Crystal	Symmetry	System	experimental value	Method	Remark	Result
Li2Ag3F6	C2/m	-	-	GGA-PBEsol	-	ΔH_f -1.72 eV per atom
FePt2Ni2	Imm2	-	-	PET-OMat-S (machine-learned potential)	-	arithmetic mean of the Voigt and Reuss shear moduli 76.87 GPa; VRH Young's modulus 202.1 GPa; Poisson's ratio (Hill) 0.315; isotropic aggregate V_P 4.472 km s⁻¹; isotropic aggregate V_S 2.325 km s⁻¹; θ_D^el 328.1 K
gamma-AgI	-	under biaxial strain of -3% in the (001) plane	unstrained AgI (zinc blende, F-43m): static permittivity 7	GGA-PBE	doubtful	total (electronic + ionic) dielectric constant 7.4
KLaHf2O6	Fm-3m	-	-	r²SCAN	doubtful: it includes the strain energy of another functional's geometry	ΔE (vs. Amm2 phase) 92.73 meV/atom
ScInAl2N4	P2/m	-	-	GGA-PBE	doubtful	hole effective mass (harmonic mean over directions) 0.556 m₀
Ge2Si3	Cm	at 2 GPa	-	GFN1-xTB (tight binding)	-	calculated lowest direct band-gap energy E_dir 0.662 eV
VPtNi	Imm2	-1% uniaxial strain along [100]	-	GGA-PBEsol	-	volume 12.6 Å³/atom
Li3As	P6_3/mmc	-	volume 16.27 Å³/atom (diffraction)	PET-OMAD-S (machine-learned potential)	-	volume 15.7 Å³/atom
WMoS3Te	P3m1	+3% biaxial strain in (0001), no Poisson relaxation	-	PBE+D3(BJ)	-	energy relative to the unstrained structure 25.38 meV/atom; mean biaxial stress (tension positive) 6.917 GPa
Pb2SSe	P4/mmm	-1.2% biaxial strain in the (001) plane	-	PET-MAD-S 1.6 (machine-learned potential)	-	energy relative to the unstrained structure 3.557 meV/atom; mean biaxial stress (tension positive) -1.742 GPa
CdMgSe2	P3m1	-	-	GGA-PBEsol	-	volume 27.1 Å³/atom
2H-BaMnO3	P63/mmc	+2% biaxial strain in the (10-10) plane, other dimensions held	-	GGA-PBEsol	not the ground state	total magnetic moment per atom 0.60 Bohr magnetons per atom
WSiC2	P-4m2	-	-	rVV10	-	calculated band gap 0.00 eV
Hf2Cr3CN4	R-3m	-	-	SevenNet-l3i5 (machine-learned potential)	-	bulk modulus B_0 285 GPa
SnSi6C7	R3m	-	-	LDA	-	conduction-band effective mass 0.40 m₀
Li3AsO4	Pmn2_1	+1.5% biaxial strain in (001), no Poisson relaxation	-	HSE06@PBE	-	calculated lowest direct band-gap energy E_dir 6.081 eV
Sr3SnI8	P3m1	-	-	MACE-MPA-0 (machine-learned potential)	doubtful: it includes the strain energy of another functional's geometry	ΔH_f -1.57 eV per atom
IrCu	P4/mmm	-	-	GGA-PBE	-	calculated density 15.80 g/cc; average nearest-neighbour interatomic distance 2.663 Å; lattice parameter a 2.679 Å; c-axis length 3.745 Å; ⟨d_NN⟩ (Ir site, 12-fold coordination) 2.669 Å
Ti4ZrN5	Immm	-	-	PET-MAD-S 1.6 (machine-learned potential)	-	ΔH_f -1.95 eV per atom
MgInAlO4	Imma	-2.25% biaxial strain in (001), no Poisson relaxation	-	r²SCAN	-	hole effective mass (harmonic mean over directions) 1.424 m₀; energy relative to the unstrained structure 13.58 meV/atom; mean biaxial stress (tension positive) -8.795 GPa
SnZrGe2O8	Pmm2	-	-	LDA	-	calculated lowest direct band-gap energy E_dir 0.684 eV
AuAg2In	Fm-3m	under an applied pressure of 3 GPa	-	GGA-PBE	-	lattice parameter a 6.658 Å; calculated density 11.87 g/cc; average nearest-neighbour interatomic distance 2.883 Å; minimum first-shell distance around Ag 2.883 Å; longest Ag–X distance (X = first-shell neighbor) 2.883 Å; volume change -3.047 %
příbramite (CuSbSe2)	-	under biaxial strain of +2.4% in the (010) plane	-	PBEsol0	-	calculated lowest direct band-gap energy E_dir 1.850 eV
Ca2MnNiO5	Ima2	-	-	PBE+U	-	volume 12.2 Å³/atom
Pb2ZrTiO6	P4mm	-	-	MACE-MPA-0 (machine-learned potential)	-	ΔE (vs. Pmm2 phase) -6.41 meV/atom
NiCu2Al	R-3m	uniaxial strain ∥ [0001]: +2.25%	-	TPSS	-	volume 12.2 Å³/atom
HfZr2TiO8	Cm	under biaxial strain of +0.75% in the (010) plane	-	r²SCAN	-	volume 13.6 Å³/atom
ScInGaAlO6	R3	under biaxial strain of -3% in the (0001) plane	-	GGA-PBE	-	calculated lowest direct band-gap energy E_dir 3.447 eV
H4CoO2BrCl	Cm	-	-	MS2	-	calculated band gap 2.11 eV
Si3CGe2	P3m1	under biaxial strain of +2% in the (0001) plane	-	GGA-PBEsol	-	lattice parameter a 3.716 Å; c-axis length 9.041 Å; calculated density 3.710 g/cc; average nearest-neighbour interatomic distance 2.169 Å; minimum first-shell distance around C 1.902 Å; longest C–X distance (X = first-shell neighbor) 1.902 Å
La4Y2O9	R3	under biaxial strain of +0.5% in the (0001) plane	-	GGA-PBEsol	-	volume 15.1 Å³/atom
Co	Fd-3m	-	-	r²SCAN	without LO-TO splitting	ω_max(Γ) 447 cm^-1